Simulation summary

| compound | symmetry | system | functional | remark | result | experiment |
|---|---|---|---|---|---|---|
| LiTa2O5 | Pmmn | - | r2SCAN+rVV10 | doubtful: it includes the strain energy of another functional's geometry | formation enthalpy -2.81 eV atom⁻¹ | - |
| Ti3CN2 | P2_1/m | - | rSCAN | - | electronic density of states near the Fermi level (within about 0.4 eV) 0.354 states/eV per atom | - |
| GdRu2Ge2 | I4/mmm | in the GdFe2Ge2 lattice | PBEsol | doubtful | spin polarisation of the electronic states near the Fermi level -7.08 % | - |
| VO2 | Fm-3m | P = 6 GPa | LAK | - | average volume per atom 8.8 Å3/atom | VO2 (P21/c) at ambient pressure: volume 9.84 Å³/atom (diffraction) |
| Ca3BeF8 | Cmmm | - | PBE | - | m_e* 0.64 mₑ | - |
| NbWS3Te | Pmm2 | uniaxial strain ∥ [001]: +1.6% | PBE+D3(BJ) | - | total energy per atom referenced to zero strain 1.505 meV per atom; longitudinal stress in uniaxial tension (+) or compression (−) 1.230 GPa | - |
| MoReTe4 | P-6m2 | - | rev-vdW-DF2 | doubtful | maximum site-projected spin moment 0.374 μB | - |
| CuBr2 | C2/m | +1.6% biaxial strain in the (001) plane | r2SCAN+D3(BJ) | - | maximum first-shell bond length around bromine 2.417 Å; perpendicular strain ε_⊥ along the (001) normal -1.242 % | - |
| Cu2O | Pn-3m | uniaxial strain ∥ [001]: -0.75% | HSEsol | - | calculated VBM–CBM gap 1.89 eV | unstrained Cu2O (Pn-3m): band gap 2.0 eV (0 K) |
| TmZrSb | I4/mmm | - | PBEsol | - | magnetic moment per atom 0.42 μB per atom | - |
| YNbO4 | P-4m2 | - | PBE | - | calculated direct band gap 2.142 eV | YNbO4 (C2/c): optical gap 4.1 eV (absorbance spectrum) |
| LiInO2 | R-3m | uniaxial strain ∥ [0001]: +1.5% | PET-OMAD-S (machine-learned potential) | - | average volume per atom 11.0 Å3/atom | - |
| ordered HgSe0.5S0.5 | P-4m2 | -1.2% (100) biaxial strain | rSCAN | - | calculated VBM–CBM gap 0.00 eV | - |
| Al2O2Te | I4/mmm | - | PBE | - | electronic density of states near the Fermi level (within about 0.2 eV) 0.336 states/eV per atom | - |
| VSn3S8 | P2/m | - | PBE+D3(BJ) | - | distance from sulfur to the closest atom in its first coordination shell 2.363 Å; maximum first-shell bond length around sulfur 2.597 Å | - |
| ordered W0.25Mo0.75S1.5Te0.5 | Imm2 | -3% (010) biaxial strain | r2SCAN+D3(BJ) | - | maximum first-shell bond length around tellurium 2.701 Å; perpendicular strain ε_⊥ along the (010) normal 1.292 % | - |
| AlTaO4 | P-4m2 | in the ScTaO4 lattice | HSE06 | - | calculated VBM–CBM gap 4.19 eV | - |
| GeSi5N8 | R-3m | - | PET-OMat-S (machine-learned potential) | - | bulk elastic modulus 272 GPa | - |
| WSiC2 | P3m1 | -3.6% biaxial strain in the (0001) plane | r2SCAN | - | N(E_F) 0.309 states/eV per atom; mean magnitude of the group velocity on the Fermi surface 4.400 10⁵ m/s | - |
| ordered InP0.75As0.25 | Amm2 | uniaxial strain ∥ [001]: -2% | PBEsol | - | total energy per atom referenced to zero strain 1.742 meV per atom; longitudinal stress in uniaxial tension (+) or compression (−) -1.037 GPa | - |
| spinel ZnSc2O4 | - | - | SevenNet-l3i5 (machine-learned potential) | - | bulk elastic modulus 144 GPa | - |
| CdSbS2Br | C2/m | uniaxial strain ∥ [100]: +3% | HSE06@PBE | - | calculated direct band gap 2.338 eV | - |
| ordered CsPbBr2.5I0.5 | Cmmm | +0.8% (010) biaxial strain | LDA | - | average volume per atom 40.2 Å3/atom | - |
| ordered Mg0.5Zn0.5O | P-4m2 | -1.2% (100) biaxial strain | PBE | without LO-TO splitting | highest-frequency Γ mode without LO–TO splitting 532 1/cm | - |
| Ba2ZrPbO6 | Fm-3m | - | PBEsol | doubtful | directional harmonic mean hole mass ⟨1/m_h*⟩⁻¹ 1.279 mₑ | - |
| Zr2As3PS12 | Pm | shear strain of +0.75% between the [001] and [010] directions | PBE | doubtful | low-frequency dielectric constant 12.5 | - |
| ordered WSe1.75Te0.25 | P3m1 | under biaxial strain of +3% in the (0001) plane, other dimensions fixed | PBE+D3(BJ) | - | directional harmonic mean hole mass ⟨1/m_h*⟩⁻¹ 0.937 mₑ; total energy per atom referenced to zero strain 24.14 meV per atom; mean in-plane normal stress in the tension-positive convention 6.035 GPa | - |
| TiTa2IrCo8 | Cm | +2% (001) biaxial strain | PBE | - | maximum first-shell bond length around tantalum 2.681 Å; perpendicular strain ε_⊥ along the (001) normal -1.095 % | - |
| Hf3Mo3Sn2 | R32 | - | SevenNet-l3i5 (machine-learned potential) | - | second-order elastic constant C44 60.29 GPa; polycrystalline Poisson's ratio ν (Hill average) 0.357; aggregate compressional wave velocity V_P 4.217 km/s; polycrystalline transverse sound velocity 1.987 km/s; Θ_D (elastic) 249.8 K | - |
| La3NaAu2O6 | C2/m | - | revPBE | - | m_e* 0.80 mₑ | - |
| PtFe | Pm-3m | - | r2SCAN+rVV10 | not the ground state | formation enthalpy -0.18 eV atom⁻¹ | PtFe (P4/mmm): formation enthalpy -45.9 kJ/mol, or -0.238 eV per atom (give or take 0.02) |
| NiSb | F-43m | - | AM05 | - | electronic density of states near the Fermi level (within about 0.2 eV) 0.854 states/eV per atom; mean magnitude of the group velocity on the Fermi surface 6.622 10⁵ m/s | - |